Calculations on Li2Ba8Mn2WTe3O24 (R3m) with r2SCAN+U yield a net magnetic moment μ of 0.00 μB per atom.
Calculations on Co4GeSi (P3m1) (double counting: fixed, bands: pbesol, kelvin: 600) with PBEsol+DMFT at 600 K with a fixed double counting, paramagnetic yield a DMFT spectral gap in the paramagnetic state of 0.0 eV, a mass enhancement m*/m from DFT+DMFT of 3.34, a Sommerfeld constant per formula unit calculated within DMFT of 126.6 mJ/(mol K²), a max. long-lived local moment mz (DMFT, PM phase) of 1.27 Bohr magnetons and a largest instantaneous local magnetic moment along one axis from DMFT of 1.69 Bohr magnetons.
Calculations on Ti2VGa intermetallic (Cmcm) with r2SCAN yield a compression modulus of 123 GPa.
Calculations on the (201) facet of Cs2AuBi intermetallic (Cmme) with r2SCAN yield a surface energy of 0.18 J/m2.
With r2SCAN, we obtain for molybdenum nitride (Mo3N4) (Pbcn) a formation energy per atom of -0.56 eV/atom.
With HSE06, we obtain for ErMnO3 (Pnma) a volume per atom of 11.1 Å³ per atom. Experiment gives ErMnO3 (P63cm) a volume of 12.32 Å³/atom (293 K, diffraction).
Calculations on Zr12Ti3MnRu8O4 (R-3m) with r2SCAN yield a ρ_calc of 8.07 g/cm³, a formation energy with respect to competing phases of 46 meV per atom, a cohesive energy (E_coh) of 6.50 eV/atom and a DOS at the Fermi level of 0.59 per eV per atom.
Calculations on a lead pyrotantalate(041) slab (Cmc21) with r2SCAN yield a surface energy of 0.67 J/m2.
Calculations on nickel iridium chloride (NiIrCl5) (Immm) with r2SCAN+U+rVV10 yield a ρ_calc of 3.72 g/cm³, a formation energy with respect to competing phases of 298 meV per atom and a DOS at the Fermi level of 0.31 per eV per atom.
With r2SCAN+U, we obtain for Mn2VWO6 (P1) a compression modulus of 191 GPa.
Calculations on WRuIr2Pt intermetallic (P21/m) with r2SCAN (remark: the magnetic order is undecided) yield a net magnetic moment μ of 0.00 μB per atom.
With r2SCAN, we obtain for magnesium copper arsenide (Mg8CuAs6) (P31m) a formation energy per atom of -0.64 eV/atom.
With r2SCAN+rVV10, we obtain for strontium calcium lead oxide (Sr2CaPbO) (P4/mmm) an elastic shear modulus of 43 GPa and a Young's modulus of elasticity of 101 GPa.
Calculations on mercury tungsten oxide (Hg5W18O54) (Cm) with HSE06 yield a formation energy per atom of -1.95 eV/atom.
With r2SCAN, we obtain for YZr4O9 (P1) a formation energy per atom of -3.64 eV/atom.
Calculations on yttrium tantalum nitride (YTa3N6) (Ia-3) with r2SCAN yield a formation energy per atom of -1.39 eV/atom.
Calculations on iron scandium tantalum sulfide (FeSc2TaS6) (P63/mcm) with r2SCAN+rVV10 yield a ρ_calc of 4.21 g/cm³, a formation energy with respect to competing phases of 137 meV per atom, a cohesive energy (E_coh) of 5.47 eV/atom and a DOS at the Fermi level of 0.30 per eV per atom.
Calculations on lithium cobalt telluride (LiCoTe) (F-43m) with r2SCAN yield an elastic shear modulus of 16 GPa and a Young's modulus of elasticity of 43 GPa.
With AFQMC on the volume (with the RPA's size correction), we obtain for indium tungsten nitride (InWN3) (Cmme) an AFQMC atomic volume of 19.38 Å³ per atom, an auxiliary-field quantum Monte Carlo correction to the volume of -0.9 % and a bulk modulus from auxiliary-field quantum Monte Carlo of 110 GPa.
Calculations on the (10-2) facet of chondrodite (Mg5Si2O8F2) with r2SCAN yield a surface energy of 1.29 J/m2.
With r2SCAN, we obtain for Lu2Ta5V3Fe20 intermetallic (I-4m2) an elastic shear modulus of 86 GPa and a Young's modulus of elasticity of 217 GPa.
With r2SCAN, we obtain for YFeBC (Pmc21) a formation energy per atom of -0.32 eV/atom.
Calculations on Co2PdGa3 intermetallic (P-3m1) with r2SCAN yield a net magnetic moment μ of 0.34 μB per atom.
With r2SCAN+U+rVV10, we obtain for TiSbO3(CO2) (Cm) a ρ_calc of 3.38 g/cm³ and a formation energy with respect to competing phases of 144 meV per atom.
Calculations on MgHfZn2 intermetallic (R-3m) with r2SCAN (remark: the magnetic order is undecided) yield a maximum local magnetic moment of 0.65 Bohr magnetons, a μ_0M_s of 0.00 T, a modulus of the electron spin polarization P(EF) of 0.00 % and a magnetic energy difference ΔE = E_other − EFM (lowest-energy other order) of -1 meV per magnetic atom.
With r2SCAN, we obtain for AuAlTeO6 (C2/m) (non-spin-polarized) a formation energy per atom of -1.30 eV/atom.
With r2SCAN, we obtain for zinc chromium titanium nitride (ZnCr2TiN2) (P63/mmc) a net magnetic moment μ of 0.00 μB per atom.
With r2SCAN, we obtain for the (0001) facet of ScPd4Ga3 intermetallic (R3) a surface energy of 1.48 J/m2.
With r2SCAN, we obtain for TaMn2Fe6 intermetallic (Imm2) a formation energy per atom of -0.02 eV/atom.
Calculations on alpha-antimony trioxide with r2SCAN yield an elastic shear modulus of 14 GPa and a Young's modulus of elasticity of 33 GPa.
With r2SCAN, we obtain for strontium indium nitride (Sr2In3N2) (C2/m) a formation energy per atom of -0.50 eV/atom.
Calculations on CaTi4O8 (P-1) with r2SCAN+U yield a volume per atom of 13.3 Å³ per atom.